DFT results

- K7Na7Ta2Nb12O28 (P-3): r2SCAN+rVV10 ΔE$_{f}$ -2.5 eV/atom
- SiW$_{9}$ (P4/mmm): r²SCAN volumetric mass density 18.00 g/cm3, decomposition energy (negative if stable) 111 meV/atom, cohesive energy of the solid 7.57 eV/atom, electronic DOS g(E$_{F}$) 0.34 per eV per atom
- Ni2Pd6Te (I4/mmm): r²SCAN cell volume per atom 15 Å3/atom
- Mg$_{5}$O$_{3}$ (R$\bar{3}$m): r²SCAN cell volume per atom 12 Å3/atom
- Y4B3 (Cmcm): r²SCAN cell volume per atom 20 Å3/atom
- K3SrF5 (P21/m): r²SCAN ΔE$_{f}$ -3.3 eV/atom
- Ag$_{4}$As$_{3}$Zr (I4/mmm): r2SCAN+rVV10 ΔE$_{f}$ -0.1 eV/atom
- thortveitite-type In$_{2}$O$_{7}$Si$_{2}$: r²SCAN cell volume per atom 12 Å3/atom; vs expt.: volume = 11.89 Å³/atom (300 K, diffraction)
- Se$_{5}$Sn$_{3}$ (C2/m): r2SCAN+rVV10 calculated min. direct gap 0.45 eV
- N$_{2}$TiZn (P3m1): r2SCANh net spin moment 0.0 μB/atom
- AsCrTi (P$\bar{6}$2m): anisotropic Eliashberg theory in PBEsol superconducting transition temperature from anisotropic Eliashberg theory 0.0 K
- CsSb (P2$_{1}$2$_{1}$2$_{1}$): r2SCAN+rVV10 cell volume per atom 46 Å3/atom; vs expt.: volume = 46.16 Å³/atom (diffraction)
- N$_{3}$W$_{2}$ (Cm): r²SCAN cell volume per atom 11 Å3/atom
- AuCd$_{2}$CuS$_{4}$ (Cmmm): r2SCANh calculated min. direct gap 0.98 eV, volumetric mass density 6.60 g/cm3, decomposition energy (negative if stable) 105 meV/atom
- ZnMn$_2$C (P4/nmm, #129): r²SCAN ΔE$_{f}$ 0.0 eV/atom
- BaCu$_{2}$Ti$_{4}$ (P4/mmm): r²SCAN (remark: the magnetic order is undecided) largest site-resolved magnetic moment 0.09 μB, μ_0M_s 0.01 T, spin polarization ratio at the Fermi energy (absolute value) 6 %
- CoMg$_{2}$O$_{4}$ (Fd$\bar{3}$m): HSE calculated min. direct gap 2.58 eV
- AgHfIn (F$\bar{4}$3m): r²SCAN ΔE$_{f}$ 0.0 eV/atom
- AuCaSb (P6$_{3}$/mmc), start: HSE06: G0W0@HSE06 with spin-orbit coupling G₀W₀ margin of the topological class 0.96 eV, E$_{inv}$ (G0W0, negative for inverted bands) -0.96 eV, lasting inversion energy from one-shot GW 0.00 eV
- GaMnSi (P4/nmm), double counting: fixed, bands: pbesol, kelvin: 600: PBEsol+DMFT at 600 K with a fixed double counting share of the density of states projected onto magnetic ions at the poorer gap edge in dynamical mean-field theory (0 if there is no gap or a wide band sets it) 0.00 %, mean persistent Mn moment (DMFT) 0.11 μB
- NTi$_{3}$ (P6$_{3}$22): r²SCAN cell volume per atom 14 Å3/atom
- Sr2ZnO2(SeO4) (P212121): r²SCAN volumetric mass density 4.31 g/cm3, decomposition energy (negative if stable) 60 meV/atom, cohesive energy of the solid 4.45 eV/atom
- Sn$_{5}$V$_{16}$Zn$_{3}$ (P4/mmm), double counting: fixed, bands: pbesol, kelvin: 600: PBEsol+DMFT at 600 K with a fixed double counting share of the density of states projected onto magnetic ions at the poorer gap edge in dynamical mean-field theory (0 if there is no gap or a wide band sets it) 0.00 %
- Cu6ThO8 (Fm-3m): r2SCAN+U net spin moment 0.0 μB/atom